Computed values

According to PBE+D3(BJ), ScSbTe₃ (P3m1, no. 156) has a mean atomic volume of 34.1 Å³ per atom.
According to SevenNet-l3i5 (machine-learned potential), MnMoN₂ (P6̄m2, no. 187) ((112̄0)-plane biaxial strain: +1%) has a mean atomic volume of 9.6 Å³ per atom.
At the DFT-PBEsol level, Au4CuAgSn6 (P3m1) (+1% uniaxial strain along [0001]) shows a mean atomic volume of 21.8 Å³ per atom.
At the MACE-MPA-0 (machine-learned potential) level, Pb₃Sn₂S₂Se₃ (R3m, no. 160) shows a mean atomic volume of 28.3 Å³ per atom.
According to DFT (LDA), ordered Ga₀.₂₅Al₀.₇₅N (P4̄3m, no. 215) (at 4 GPa) has a mean atomic volume of 10.4 Å³ per atom.
At the SevenNet-l3i5 (machine-learned potential) level, PtNiGeSi (P21/m) shows a mean atomic volume of 14.6 Å³ per atom.
At the DFT-PBE level, CrReO₆ (P4/mmm, no. 123) shows a mean atomic volume of 12.7 Å³ per atom.
At the rVV10 level, TaWCN (Pmm2, no. 25) shows a mean atomic volume of 11.0 Å³ per atom.
According to PET-OMAD-S+D3(BJ) (machine-learned potential), InGaSeTe (Cm, no. 8) ((100)-plane biaxial strain: +0.75%) has a mean atomic volume of 27.9 Å³ per atom.
According to DFT-PBE, FeZnPBr (Pm, no. 6) has a mean atomic volume of 18.7 Å³ per atom.
At the PET-OMAD-S (machine-learned potential) level, HfTi3O8 (P2) (+1.5% biaxial strain in the (001) plane) shows a mean atomic volume of 10.8 Å³ per atom.
As measured, unstrained TiN (Fm-3m) has a volume of 9.49 Å³/atom (diffraction). At the MEAM (force field) level, osbornite (titanium nitride) ((001)-plane biaxial strain: -3%) shows a mean atomic volume of 9.0 Å³ per atom.